When ZrSiO4 (I41/amd) is measured, the electronic permittivity is 3.84 (zircon, at optical frequencies, approximate). We ran GGA-PBEsol on ZrSiO4 in I41/amd (on the r2SCAN structure) (remark: on the structure from r²SCAN) and found that its electronic permittivity is 4.20.
In experiments on ZrS2 (P-3m1), the electronic permittivity is 9.23 (in the basal plane, infrared reflectivity). When 1T-zirconium(IV) sulfide in P-3m1, no. 164 (structure from r2SCAN with the rVV10 vdW correction) is calculated with GGA-PBEsol (remark: on the structure from r²SCAN+rVV10), the electronic permittivity is 9.65.
Experimentally, SbSI (phase not stated) has an electronic permittivity of 10 (along c, 295 K). When paraelectric antimony sulfide iodide in Pnma, no. 62 (structure from r2SCAN with the rVV10 vdW correction) is calculated with GGA-PBEsol (remark: on the structure from r²SCAN+rVV10), the electronic permittivity is 10.3.
When barium magnesium niobate in P-3m1, no. 164 is calculated with PBE0, the electronic permittivity is 4.23.
When Sr$_2$CuO$_2$Br$_2$ in I4/mmm, no. 139 (structure relaxed with r2SCAN+D4) is calculated with HSE (remark: on the structure from r²SCAN+D4), the electronic permittivity is 3.90.
When double perovskite Ba2MgWO6 in Fm-3m is calculated with HSEsol, the electronic permittivity is 4.10.
As measured, SnS (Pnma) has an electronic permittivity of 19 (single crystal, along b, 300 K, oscillator fit to polarised far-infrared reflectivity). We ran GGA-PBEsol on α-tin(II) sulfide in Pnma, no. 62 and found that its electronic permittivity is 18.3.
Experimentally, NaCl (Fm-3m) has an electronic permittivity of 2.25 (cubic). We ran HSE06+D3 on rock-salt NaCl in Fm-3m and found that its electronic permittivity is 2.44.
Experiment gives ZnSnP2 (I-42d) an electronic permittivity of 8.08 (chalcopyrite, 300 K). When ordered chalcopyrite zinc tin phosphide is calculated with r²SCAN0, the electronic permittivity is 8.90.
We ran BLYP on alpha-GeSe in Pnma (remark: it relaxed far from the starting structure) and found that its electronic permittivity is 4.32.
In experiments on NaI (Fm-3m), the electronic permittivity is 2.93. When rocksalt sodium iodide (structure from r2SCAN with the rVV10 vdW correction) is calculated with r²SCAN+rVV10 with independent particles and G0W0's gap, the electronic permittivity is 3.06.
When GaN (P63mc) is measured, the electronic permittivity is 5.3. When wurtzite GaN in P63mc (on the r2SCAN+rVV10 structure) is calculated with r²SCAN, the electronic permittivity is 5.40.
In experiments on TbMnO3 (Pnma), the electronic permittivity is 5.73 (orthorhombic distorted perovskite, single crystal, along c, infrared reflectivity). When TbMnO3 in Pnma (on the r2SCAN+D3 structure) is calculated with HSE (remark: on the structure from r²SCAN+D3), the electronic permittivity is 4.94.
Measurements on NaClO3 (P213) find an electronic permittivity of 2.26 (square of refractive index, labelled sodium D line). We ran BLYP on cubic sodium chlorate and found that its electronic permittivity is 2.32.
When ZnGeP2 (I-42d) is measured, the electronic permittivity is 10.07 (chalcopyrite). We ran revPBE on chalcopyrite ZnGeP2 in I-42d and found that its electronic permittivity is 12.1.
When barium manganite in P6$_3$mc, no. 186 (structure optimized with r2SCAN+U) is calculated with r²SCAN+U with independent particles and HSE06's gap, the electronic permittivity is 4.68.
As measured, ZnSe (F-43m) has an electronic permittivity of 5.9 (cubic). We ran HSE on zinc-blende ZnSe in F-43m (on the r2SCAN structure) (remark: on the structure from r²SCAN) and found that its electronic permittivity is 6.03.
In experiments on ZnTe (F-43m), the electronic permittivity is 7.28. We ran BLYP on zinc telluride and found that its electronic permittivity is 9.67.
We ran GGA-PBEsol on orthorhombic lithium copper vanadate and found that its electronic permittivity is 7.60.
When Ca2InNbO6 in P21/c is calculated with GGA-PBEsol, the electronic permittivity is 4.83.
Experimentally, Bi4Ge3O12 (I-43d) has an electronic permittivity of 4.33 (at room temperature, by infrared reflectivity, on a single crystal). When BGO (BGO) is calculated with GGA-PBEsol, the electronic permittivity is 4.68.
When alpha-copper(I) azide (structure relaxed at the r²SCAN level) is calculated with GGA-PBEsol (remark: on the structure from r²SCAN), the electronic permittivity is 5.99.
In experiments on BN (F-43m), the electronic permittivity is 4.5 (zincblende). We ran B3LYP on c-boron nitride and found that its electronic permittivity is 4.34.
Measurements on Mg2Si (Fm-3m) find an electronic permittivity of 13.3. We ran HSE06+D3 on magnesium silicide in Fm-3m, no. 225 and found that its electronic permittivity is 12.5.
When rhombohedral boron carbide in R-3m, no. 166 is calculated with PBE0, the electronic permittivity is 7.17.
In experiments on CsI (Pm-3m), the electronic permittivity is 3.09 (low temperature). We ran r²SCAN with spin-orbit coupling, by independent particles and with the shift to HSE06's gap on CsCl-type cesium iodide (structure from r2SCAN with the rVV10 vdW correction) and found that its electronic permittivity is 3.37.
Experimentally, Sc2O3 (Ia-3) has an electronic permittivity of 4 (from n squared). We ran revPBE+D3 on cubic Sc2O3 in Ia-3 and found that its electronic permittivity is 4.58.
We ran HSE on nickel orthoborate kotoite (structure from r2SCAN with the rVV10 vdW correction) (remark: on the structure from r²SCAN+rVV10) and found that its electronic permittivity is 3.63.
As measured, CuAlO2 (R-3m) has an electronic permittivity of 3.6 (single crystal, along c, refractive index from interference fringes). When delafossite cuprous aluminate in R-3m, no. 166 (structure relaxed at the r²SCAN level) is calculated with GGA-PBEsol (remark: on the structure from r²SCAN), the electronic permittivity is 5.77.
When CdCl2-type cobalt(II) chloride is calculated with BLYP (remark: it relaxed far from the starting structure), the electronic permittivity is 3.27.
We ran DFT-LDA on scheelite-type sodium periodate in I4$_1$/a, no. 88 and found that its electronic permittivity is 3.61.
Experiment gives KF (Fm-3m) an electronic permittivity of 1.85. We ran GGA-PBEsol on carobbiite (potassium fluoride) (structure relaxed at the r²SCAN level) (remark: on the structure from r²SCAN) and found that its electronic permittivity is 2.02.